First-principles data

clinopyroxene magnesium metagermanate, (001) surface plane, 7.6 Å slab | HSE06@PBE | computed smallest direct gap 3.706 eV [measured: bulk MgGeO3 (Pbca): optical gap 5.68 eV (polycrystal, 295 K, diffuse reflectance)]
tetragonal lanthanum copper oxyselenide (space group P4/nmm), (100) surface plane, 8.0 Å slab | HSE06 | computed smallest direct gap 2.350 eV [measured: bulk LaCuOSe (P4/nmm): band gap 2.8 eV (direct)]
rock-salt lead(II) selenide | HSEsol | computed smallest direct gap 0.772 eV [measured: smallest direct gap 0.29 eV (rocksalt, 300 K)]
PbCdSSe (space group R3m), (11-20) surface, 10.6 Å film | PBE | computed smallest direct gap 1.869 eV
orthorhombic magnesium zinc oxide (Mg$_{3}$Zn$_{2}$O$_{5}$) (space group Immm) | HSE06 | computed smallest direct gap 4.544 eV
wurtzite boron nitride, (11$\bar{2}$0) surface plane, 5.1 Å slab | HSE06@PBE | computed smallest direct gap 5.427 eV [measured: BN (hexagonal (layered), P63/mmc): smallest direct gap 6.42 eV (film, 300 K, photocurrent excitation spectroscopy)]
monoclinic hafnium titanate (space group P2$_{1}$/m) | HSE06 | computed smallest direct gap 4.975 eV
InGaTe2 (space group P63mc) | HSE03 | computed smallest direct gap 0.768 eV